First-principles data

Zn2Ni12CuAg (Cmmm)
functional: PET-OMat-S (machine-learned potential)
volume per atom: 11.5 Å³/atom

ScSnIO₆ (P312)
functional: r2SCAN meta-GGA
remark: doubtful: two programs disagree under PBEsol
50th-percentile optical transition energy: 5.893 eV

Sc₄RhAg₃ (P4/mmm)
functional: AM05
mean density of states in a window of roughly ±0.2 eV centred on EF: 0.881 states/eV per atom

RbNaAg₂Se₂ (C2/m)
functional: r2SCAN+D3(BJ)-ATM
lowest optical phonon frequency at Γ (imaginary shown as negative): -33.18 cm⁻¹
average ε∞: 4.223
static refractive index n(0) averaged over directions: 2.055

CoPd₂ (C2/m), ferromagnetically ordered
functional: r2SCAN-L
remark: doubtful: it includes the strain energy of another functional's geometry
E_f: 0.03 eV per atom

Sc₆WO₁₂ (R-3), pressure: 4.5 GPa
functional: r2SCAN meta-GGA
volume per atom: 11.2 Å³/atom
expt.: Sc6WO12 (R-3) at ambient pressure: volume = 11.64 Å³/atom (diffraction)

Mn₂CoIn (F-43m), biaxially strained by +2.4% in the (001) plane, cell otherwise fixed
functional: SOGGA
remark: doubtful
mean density of states in a window of roughly ±0.2 eV centred on EF: 0.723 states/eV per atom
Fermi velocity averaged over the Fermi surface: 1.867 10⁵ m/s
spin polarisation near the Fermi level: -5.40 %
maximum local spin moment: 3.254 μB

NbAgCu₄ (F-43m)
functional: BLYP
volume per atom: 14.6 Å³/atom

USn (I4₁/amd)
functional: DFT (PBEsol)
calculated density: 12.54 g/cm³
mean nearest-neighbour (NN) spacing: 3.118 Å
length of lattice vector a: 4.409 Å
lattice constant c: 9.717 Å
minimum nearest-neighbour distance for Sn: 3.118 Å

SnS₂O₈ (C2/m)
functional: DD-PBE0
calculated direct band gap: 6.706 eV
50th-percentile optical transition energy: 15.44 eV

Bi4As2Se3 (P-3m1)
functional: HSE06+D3
length of lattice vector a: 4.156 Å
lattice constant c: 16.75 Å
calculated density: 8.099 g/cm³
mean nearest-neighbour (NN) spacing: 2.877 Å

cubic barium silicide, -1.5% (001) biaxial strain
functional: SevenNet-0 (machine-learned potential)
lowest optical phonon frequency at Γ (imaginary shown as negative): 34.51 cm⁻¹

caesium bifluoride (CsHF₂) (P6₃/mmc)
functional: HSE06 hybrid DFT
remark: doubtful: two programs disagree under PBEsol
lattice constant c: 10.20 Å

Cd₄ZnS₃Te₂ (Cm)
functional: Stillinger-Weber (force field)
incompressibility: 58 GPa

Ga₄AlAs₅ (I-4)
functional: DFT (PBEsol)
lowest optical phonon frequency at Γ (imaginary shown as negative): 85.58 cm⁻¹

Ba₂ScBiPb₂O₉ (Cmmm)
functional: revTPSS
remark: doubtful: it includes the strain energy of another functional's geometry
E_f: -1.89 eV per atom